DFT results

SrIrNi intermetallic [Imma, #74], substitutional Fe on the Ir site, sublattice concentration 1/12 by PBEsol → N(E) within ~0.4 eV of EF 0.811 states/eV per atom, spin polarisation in the vicinity of the Fermi level -9.50 %, total spin moment ms of the cell 3.695 μ_B, maximum atom-resolved spin moment 2.657 μ_B
FeNi5 intermetallic [Amm2, #38], neutral Fe vacancy, iron-rich, 36 atoms/cell by PET-OMat-S (machine-learned potential) → formation enthalpy 1.7 eV
Zr4Sn2CN [P-3m1], (11-20) surface, 6.6 Å film by PBEsol → surface energy per unit area 1.9 J/m2
SrCaAg [I4mm], (100) surface, 5.7 Å film by PBEsol → WF 3.0 eV
YScCu2Ga2 [P-3m1], (11-20) surface, 4.2 Å film by PBEsol → N(E) within ~0.2 eV of EF 1.040 states/eV per atom
SnO2 [Pnma] by r²SCAN → formation enthalpy -1.7 eV/atom; vs expt.: SnO2 (rutile, P42/mnm): formation enthalpy = -138.8 kcal/mol
ordered InP0.5As0.5 [Cm, #8], neutral As vacancy (site 3 of 4), 32-atom cell, chemical potentials of the pure elements by r2SCAN+SOC (remark: doubtful: it includes the strain energy of another functional's geometry) → formation enthalpy 3.0 eV
AlGe13C2 [Cm, #8], middle impurity pair by r²SCAN → lattice parameter along the a axis 12.69 Å, cell parameter along the b axis 14.93 Å, lattice parameter c 9.184 Å, shortest Al···Al pair distance d_min 3.202 Å
V5Mo intermetallic [C2/m, #12], (010) surface plane, slab thickness = 8.5 Å by optB88-vdW → WF 4.8 eV
Ir2AuZn3 intermetallic [P4/mmm, #123], (101) surface plane, slab thickness = 11.6 Å by r²SCAN → average nearest-neighbor distance 2.554 Å, distance between the top and bottom atomic planes of the slab 10.21 Å, minimum interatomic distance 2.497 Å
thallium copper bismuth chloride TlCu2BiCl6 [R-3, #148], substitutional Sb on the Bi site, sublattice concentration 1/4 by SCAN0 → theoretical max. energy gap near EF 4.018 eV, theoretical energy gap between occupied and unoccupied states 4.018 eV
clinopyroxene MgGeO3 [C2/c], B substituting for Ge, 1 in 8 by PBEsol+D3 (remark: doubtful) → theoretical max. energy gap near EF 2.553 eV; vs expt.: undoped MgGeO3 (Pbca): optical gap = 5.68 eV (polycrystal, 295 K, diffuse reflectance)
Sc2Zr3Zn2 intermetallic [R3m, #160], substitutional Au on the Zn site (next to 4 Sc, 3 Zn and 4 Zr), sublattice concentration 1/8 by BEEF-vdW (remark: doubtful: the average over energy may be far from the value at the Fermi level itself, and can even change the other way) → N(E) within ~0.4 eV of EF 0.796 states/eV per atom
LiMnBO3 [P-6, #174] by WC (remark: not the ground state) → maximum atom-resolved spin moment 4.491 μ_B
ZrPtAl intermetallic [P-62c, #190], neutral Xe interstitial defect, 36-atom cell, chemical potentials of the pure elements by PBEsol → formation enthalpy 10.0 eV
Mn5FeNi4 intermetallic [P4/m, #83], neutral antisite Mn on the Ni sublattice, 30-atom cell, chemical potentials of the pure elements by PBEsol (remark: doubtful) → formation enthalpy 0.1 eV